Calculated properties

Q: What does DFT (PBEsol) give for ordered Mg0.25Hg0.75Te (space group P-4m2, no. 115)?
A: The volume is 34.2 A^3/atom.

Q: What does r2SCAN meta-GGA give for BaO3Sr2 (space group Immm, no. 71)?
A: The volume is 19.5 A^3/atom.

Task: estimate the DFT-LDA result for AlInTe3 (space group Cmc2_1, no. 36).
Answer: volume 30.4 A^3/atom

Task: estimate the DFT (PBEsol) result for Al2As5In4N (space group Pm, no. 6).
Answer: volume 23.9 A^3/atom

Q: What does r2SCAN meta-GGA give for MnTl12 (space group Im-3, no. 204)?
A: The volume is 29.1 A^3/atom.

Q: What does SG4 give for Si2TaTi (space group P2/m, no. 10)?
A: The volume is 15.1 A^3/atom.

Task: estimate the BEEF-vdW result for Ge2N2O (space group Cmc2_1, no. 36).
Answer: volume 14.2 A^3/atom
Experiment gives Ge2N2O (Cmc21) a volume of 13.68 Å³/atom (diffraction).

Task: estimate the r2SCAN meta-GGA result for Lu3S4 (space group C2/m, no. 12).
Answer: volume 22.4 A^3/atom

Task: estimate the PET-OMAD-S (machine-learned potential) result for B1 CHf (biaxial ε∥ = +2%, (111) plane).
Answer: volume 12.6 A^3/atom

Q: What does PET-OMat-S (machine-learned potential) give for In2LiPS2 (space group I-4m2, no. 119)?
A: The volume is 24.4 A^3/atom.

Task: estimate the optB86b-vdW result for AlCuZn2 (space group Pmmn, no. 59).
Answer: volume 14.1 A^3/atom

Task: estimate the DFT (PBEsol) result for BaLaZn2Sb2 (space group P-3m1).
Answer: volume 27.3 A^3/atom

Q: What does PET-MAD-S 1.6 (machine-learned potential) give for KSbZn (space group P6_3/mmc, no. 194)?
A: The volume is 30.8 A^3/atom.
In the lab, it shows a volume of 31.24 Å³/atom (diffraction).

Task: estimate the DFT (PBEsol) result for ordered Cd0.8Hg0.2S0.2Te0.8 (space group R3m, no. 160).
Answer: volume 32.2 A^3/atom

Task: estimate the GAM result for Ca3P4Zn2 (space group C2/m, no. 12).
Answer: volume 20.6 A^3/atom

Q: What does r2SCAN+rVV10 give for CuMo2NiTi8 (space group I4/mmm, no. 139)?
A: The volume is 15.3 A^3/atom.

Q: What does DFT (PBEsol) give for NaO2Cl (space group C2/c) (+0.5% uniaxial strain along [001])?
A: The volume is 15.1 A^3/atom.

Q: What does PET-MAD-S 1.6 (machine-learned potential) give for AlN (space group P4_2/mnm, no. 136)?
A: The volume is 10.8 A^3/atom.
As measured, AlN (P63mc) has a volume of 10.43 Å³/atom (diffraction).

Q: What does PET-MAD-S 1.6 (machine-learned potential) give for LuTaN2 (space group P63/mmc)?
A: The volume is 11.6 A^3/atom.

Q: What does DFT (PBEsol) give for I6InSeTl (space group I-4, no. 82)?
A: The volume is 35.8 A^3/atom.

Task: estimate the DFT (PBEsol) result for HfTiZn (space group P4/nmm).
Answer: volume 17.4 A^3/atom

Task: estimate the r2SCAN-L result for L13 CuPt3.
Answer: volume 14.8 A^3/atom

Task: estimate the rigid-ion Morse (force field) result for BaCu2O2 (space group I4_1/amd, no. 141) (remark: doubtful: it relaxed to a cell whose proportions differ from the given one's by over 8%).
Answer: volume 16.0 A^3/atom
Experiment gives BaCu2O2 (I41/amd) a volume of 16.48 Å³/atom (diffraction).

Task: estimate the rVV10 result for ordered In0.375Ga0.625Se0.625S0.375 (space group P3m1, no. 156) (at 2 GPa).
Answer: volume 24.8 A^3/atom